Computed values

[MACE-MPA-0 (machine-learned potential)] rhombohedral GeS in R3m: bulk modulus B = 46 GPa; vs measured: GeS (alpha-SnS type, Pnma): bulk modulus 40.7 GPa
[PET-MAD-S 1.6 (machine-learned potential)] orthorhombic CaZrSn2Si2 in Imm2 (remark: doubtful: it relaxed to a cell whose proportions differ from the given one's by over 8%): bulk modulus B = 62 GPa
[DFT (PBE)] Al4Sb3As in Amm2: bulk modulus B = 53 GPa
[GFN1-xTB (tight binding)] trigonal Ge5Sn7 in P3m1: bulk modulus B = 57 GPa
[PET-OMat-S+D3(BJ) (machine-learned potential)] rhombohedral Sb2Se3: bulk modulus B = 40 GPa; vs measured: Sb2Se3 (Pnma): bulk modulus 32.7 GPa (powder, pressure-volume equation of state)
[PET-OMAD-S (machine-learned potential)] orthorhombic YNbSi2 in Pmc2_1: bulk modulus B = 126 GPa
[PET-OMat-S (machine-learned potential)] orthorhombic Sn3Sb in Pmmm (remark: doubtful): bulk modulus B = 40 GPa
[PET-OMat-S (machine-learned potential)] cubic Fe3Si in Pm-3m: bulk modulus B = 185 GPa